compound	symmetry	case	expt.	functional	computed bandgap energy [eV]
PbCd₂O₄	Pbam, #55	-	PbCd2O4 (amorphous): optical gap = 1.8 eV	r²SCAN	0.3
Lu3AlO6	R-3	-	-	DD-r2SCANH with spin-orbit coupling	7.3
ZnAlAsSe	R3m, #160	-	-	G0W0 with spin-orbit coupling	2.7
Ag₂CdSiTe₂Se₂	C2, #5	-	-	HSE	1.3
CaMg7Hg8O16	C2/m	-	-	r2SCANh	3.2
In₃₁TiN₃₂	Pm-3m, #221	-	-	r2SCANh	0.0
YInS₃	P2₁/m, #11	start: r²SCAN	-	GW (G₀W₀@r2SCAN)	3.5
CrO(PO4)	P4/n	-	-	HSE	3.4
Y₃AlSe₆	Cmc2₁, #36	-	-	HSE	2.7
ordered Mg₀.₈Zn₀.₂Se	Cmc2₁, #36	-	-	DD-r2SCANH with spin-orbit coupling	4.1
zinc-blende CdTe	-	-	band gap = 1.45 eV (298 K)	DD-RSH-CAM with spin-orbit coupling	1.7
Na₈Tl₇Ni₈GeF₄₈	C2, #5	-	-	HSE	1.3
CaLaCrMoO₆	Pc, #7	-	-	HSE	1.5
CsGeIO₆	P312, #149	-	-	evGW0	6.2
Ca₂ZnSi₃	Fmmm, #69	-	-	r²SCAN	0.0
Mg₇MnTa₁₆O₄₈	Fmmm, #69	-	-	HSE	3.3
ordered Mg₀.₅Zn₀.₅S	I-42d, #122	-	-	DD-r2SCANH with spin-orbit coupling	4.8
LaCuOSe	P4/nmm, #129	-	band gap = 2.8 eV (powder, diffuse reflectance absorption edge)	an optimally tuned hybrid with spin-orbit coupling	3.0
pseudowollastonite-type BaGeO₃	-	-	-	r²SCAN	4.3
MgGa2GeN4	I-42m	-	-	HSE	3.4
Cu2Cd3Cl8	C2/m	-	-	HSE	3.2
ordered Cd₀.₅Zn₀.₅Te₀.₅Se₀.₅	R3m, #160	-	-	HSE	1.6
ZnAlPS	R3m	-	-	r2SCANh	3.1
Ca5VO6	C2/m	-	-	HSE	3.1